First-principles data

Task: estimate the DFT-LDA result for Sc3C2 in P-3m1 (at 10 GPa).
Answer: DOS near E$_F$ (about ±0.2 eV) 0.369 states/eV per atom

Q: What does GGA-PBEsol give for Zn$_2$CdCaS$_4$ in Amm2 (-1.5% [100] uniaxial strain) (remark: without LO-TO splitting)?
A: The highest optical phonon frequency at Γ is 327 cm^-1.

Q: What does BEEF-vdW give for SnWS$_2$Se$_2$ in P$\bar{3}$m1?
A: The formation energy is -0.29 eV/atom.

Q: What does GGA-PBEsol give for Sc2O2Se in P-3m1?
A: The single-crystal elastic constant C13 is 88.77 GPa, the single-crystal elastic constant C33 is 239.0 GPa, the single-crystal elastic constant C44 is 89.99 GPa, the isotropic Poisson ratio (VRH) is 0.269, the longitudinal acoustic velocity (polycrystalline average) is 7.056 km s⁻¹ and the v$_t$ (polycrystal) is 3.968 km s⁻¹.

Task: estimate the r²SCAN+D3(BJ) result for BiSb$_3$S$_4$Te$_2$ in Cm.
Answer: mean atomic volume 27.5 A^3/atom

Q: What does r²SCAN-L give for NaF$_2$ in C2/m?
A: The calculated bandgap energy is 1.17 eV.

Q: What does OFR2 give for Cd$_2$Mg$_3$Sr in P6/mmm?
A: The DOS near E$_F$ (about ±0.2 eV) is 0.517 states/eV per atom.

Task: estimate the r²SCAN0 result for Ga$_2$O$_3$ in P6$_3$/mmc.
Answer: calculated direct gap E$_g$,dir 5.098 eV
When Ga2O3 (β, C2/m) is measured, the smallest direct gap is 4.9 eV (ARPES).

Q: What does GGA-PBEsol give for LaLiO$_2$ in R$\bar{3}$m?
A: The calculated direct gap E$_g$,dir is 3.430 eV.

Task: estimate the PET-MAD-S 1.6 (machine-learned potential) result for MgSi in Pnma.
Answer: mean atomic volume 18.8 A^3/atom

Q: What does r²SCAN give for WLaN$_2$ in P4/mmm?
A: The formation energy is -1.18 eV/atom.

Task: estimate the PET-OMAD-S (machine-learned potential) result for P-AlTi$_3$C.
Answer: incompressibility 149 GPa
Experiment gives it a bulk modulus of 140.4 GPa (powder).

Task: estimate the HSE result for Li$_4$K$_2$AsSb in Pmm2.
Answer: calculated direct gap E$_g$,dir 1.289 eV

Q: What does DFT-LDA give for Sn$_2$CaSb in P4/mmm (biaxially strained by -3% in the (001) plane)?
A: The mean atomic volume is 25.0 A^3/atom.

Q: What does HSE give for ZrYPSe in R3m?
A: The DOS near E$_F$ (about ±0.2 eV) is 0.207 states/eV per atom and the mean Fermi velocity ⟨v$_F$⟩ is 4.024 10⁵ m/s.

Q: What does GGA-PBEsol give for ZrHfSe$_3$Te in P3m1 (-2.25% [1$\bar{1}$00] uniaxial strain)?
A: The DOS near E$_F$ (about ±0.2 eV) is 0.195 states/eV per atom.

Q: What does HSE give for PtRu in Pm$\bar{3}$m?
A: The DOS near E$_F$ (about ±0.2 eV) is 0.854 states/eV per atom and the mean Fermi velocity ⟨v$_F$⟩ is 6.289 10⁵ m/s.

Q: What does GGA-PBEsol give for Cu$_7$Rh in Fm$\bar{3}$m?
A: The calculated bandgap energy is 0.00 eV.

Task: estimate the PET-OMat-S (machine-learned potential) result for CaBeF4 in I41/a (+1.8% shear strain between [110] and [001]).
Answer: total energy per atom referenced to zero strain 0.451 meV/atom and shear stress 0.725 GPa

Task: estimate the HSE result for Ga$_2$Zn$_2$O$_5$ in R3m (biaxially strained by +1.5% in the (10$\bar{1}$0) plane).
Answer: calculated direct gap E$_g$,dir 2.861 eV, total energy per atom referenced to zero strain 3.564 meV/atom and half-trace of the in-plane stress tensor (compression negative) 3.472 GPa

Task: estimate the r²SCAN+rVV10 result for Rh2CuGe in Fm-3m.
Answer: DOS near E$_F$ (about ±0.2 eV) 0.367 states/eV per atom, mean Fermi velocity ⟨v$_F$⟩ 5.490 10⁵ m/s, unscreened plasma energy averaged over polarisation directions 5.379 eV and ρ$_{0λ}$ averaged over transport directions 12.16 10⁻¹⁶ Ω m²

Task: estimate the r²SCAN+D3(BJ) result for CdCa$_2$Br$_6$ in C2/m.
Answer: mean separation ⟨d⟩ between bromine and its 3 closest neighbors 2.859 angstrom

Task: estimate the PBEsol+D3(BJ) result for AlInCdSe$_3$Te in P1.
Answer: m$_e$* 0.14 mₑ

Task: estimate the DFT-LDA result for B$_4$P$_2$AsSb in Amm2 (under 5 GPa pressure).
Answer: calculated bandgap energy 0.49 eV